With PBEsol+DMFT, we obtain for orthorhombic ZrNb2MoS8 in No. 25 a long-time d-shell moment in the paramagnet (maximum over sites) of 0.341 Bohr magnetons, a largest instantaneous d-shell moment m_inst of 1.761 Bohr magnetons and a quasiparticle mass enhancement of 1.168.
With rev-vdW-DF2, we obtain for a two-dimensional crystal of rhombohedral AgSCO3F3 in No. 148 (1 layer) an ionization potential of 6.92 eV.
With HSE, we obtain for the tetragonal AgCu3 (110) surface in No. 123 (7.6 Å film) (remark: doubtful) a density of states within about 0.2 eV of the Fermi energy of 0.190 states/eV per atom.
Calculations on Mg3ZnCd2Se3Te3 in Cm with GGA-PBEsol yield an isotropic aggregate V_P of 3.739 km s⁻¹, a transverse wave speed c_T in a polycrystalline solid of 1.816 km s⁻¹ and a Debye temperature from elastic wave velocities of 197.3 K.
Calculations on the tetragonal AgCd2AlSe4 (100) surface in No. 121 (15.0 Å film) with r²SCAN yield an E_surf of 0.58 J m⁻².
With r²SCAN, we obtain for the (100) surface of LaCu2GaSn in P4/nmm (10.9 Å film) (remark: doubtful: the cells may differ in a second way, such as a distortion that only some of them made, so their differences needn't come from the stated change) an E_surf of 1.25 J m⁻².
Calculations on orthorhombic NbPtSi in No. 62 with GGA-PBEsol yield an atomic volume of 15.0 Å3/atom. Experiment gives it a volume of 15.00 Å³/atom (diffraction).
With BEEF-vdW, we obtain for a neutral boron interstitial in tetragonal Mg3BN3 in No. 123 (56-atom cell, from the pure elements) (remark: doubtful: it includes the strain energy of another functional's geometry) a formation energy E_f of 2.21 eV.
With r²SCAN, we obtain for cubic EuPt2 in No. 227 an enthalpy of formation of -1.09 eV per atom.
Calculations on orthorhombic CaTi2N3 in No. 71 with r²SCAN yield a unit-cell edge length a of 3.333 angstrom, a length of lattice vector b of 4.159 angstrom, a unit-cell edge length c of 10.31 angstrom, a volumetric mass density of 4.132 g/cm³, a mean NN distance of 2.084 angstrom and a shortest interatomic distance of 1.936 angstrom.
Calculations on Sc3InO2 in Pmmn with r²SCAN yield a unit-cell edge length a of 3.501 angstrom, a length of lattice vector b of 10.66 angstrom and a unit-cell edge length c of 5.791 angstrom.
Calculations on C substituting for P (site 4 of 6) in Ga5Al3P6As2 in Cm (1 in 12) with HSE (remark: doubtful: it includes the strain energy of another functional's geometry) yield a ΔE_sub of 3.40 eV.